HSE06 hybrid DFT gives Sc2Rh4GaAl (P4/mmm) a V/N of 14.7 Å^3/atom.

r2SCAN+rVV10 gives C4N5S3 (P-1, no. 2) a V/N of 13.3 Å^3/atom. As measured, C4N5S3 (P-1) has a volume of 14.26 Å³/atom (293 K, diffraction).

r2SCAN meta-GGA gives rock-salt TaC (Fm-3m) (-1.6% biaxial strain in the (001) plane) a V/N of 10.8 Å^3/atom. In experiments on unstrained TaC (Fm-3m), the volume is 11.04 Å³/atom (diffraction).

PET-OMat-S (machine-learned potential) predicts that ordered Tl2Se2.5Te0.5 (I4/m, no. 87) (at 0.5 GPa) has a V/N of 28.5 Å^3/atom.

DFT (PBEsol) gives Cu2CdCl4 (I-42m, no. 121) a V/N of 22.4 Å^3/atom.

r2SCAN meta-GGA predicts that HfMn2Ga5 (I4/mmm) (no spin) has a V/N of 14.5 Å^3/atom.

DFT (PBEsol) predicts that CrNiGe (P63/mmc, no. 194) (remark: not the ground state) has a V/N of 12.0 Å^3/atom.

MACE-MPA-0 (machine-learned potential) gives Si2Ge3C (P3m1, no. 156) a V/N of 18.5 Å^3/atom.

PET-MAD-S 1.6 (machine-learned potential) gives ordered PbSn0.5Si0.5As2 (I-4, no. 82) a V/N of 28.0 Å^3/atom.

r2SCAN meta-GGA gives RbAu2PSe4 (I222) (+2.25% biaxial strain in the (001) plane) a V/N of 30.5 Å^3/atom.

r2SCAN meta-GGA predicts that ZnNiO2 (Pmmm, no. 47) has a V/N of 9.4 Å^3/atom.

rVV10 predicts that ordered Hf0.25Zr0.75Se3 (Cm, no. 8) (+3% uniaxial strain along [010]) has a V/N of 25.1 Å^3/atom.

r2SCAN meta-GGA predicts that Sr2AgBi (P4/mmm, no. 123) (P4/mmm order with 33% unlike pairs) has a V/N of 32.6 Å^3/atom.

PET-OMat-S (machine-learned potential) predicts that Zr4PSe5 (C2/m) has a V/N of 23.3 Å^3/atom.

BEEF-vdW gives BaMgLaTaO6 (F-43m, no. 216) a V/N of 13.4 Å^3/atom.

PET-OMat-S (machine-learned potential) predicts that beta-manganese monoboride (-1.5% uniaxial strain along [010]) has a V/N of 8.3 Å^3/atom. Experiment gives unstrained MnB (Pnma) a volume of 8.59 Å³/atom (300 K, diffraction).